Computed values

1. monoclinic ZnHgCdS3 [#8]: Stillinger-Weber (force field) bulk modulus 68 GPa
2. monoclinic InAlSc2N4 [#8]: LDA hole eff. mass (directional harmonic avg.) 0.513 mₑ
3. tetragonal copper(II) oxide [#131]: RPBE volume 11.7 Å³/atom [measured: CuO (C2/c): volume = 10.13 Å³/atom (diffraction)]
4. orthorhombic SnCuNi2 [#63]: MACE-MPA-0 (machine-learned potential) bulk modulus 145 GPa
5. (001)-oriented orthorhombic HfTa2Si6 surface [#21], t_film = 6.6 Å: MACE-MPA-0 (machine-learned potential) γ_surf 1.95 J/m2
6. rhombohedral Bi2Ni2TiMg [#160]: MACE-MPA-0 (machine-learned potential) volume 19.7 Å³/atom
7. trigonal Ge2SbGaTe5 [#156], neutral vacancy on the Te sublattice (next to 3 Ga), 36-site supercell: PBE near-Fermi-level density of states (DOS, window half-width ≈ 0.4 eV) 0.312 states/eV per atom
8. ScNi2 [Fd-3m]: PBEsol near-Fermi-level density of states (DOS, window half-width ≈ 0.4 eV) 0.806 states/eV per atom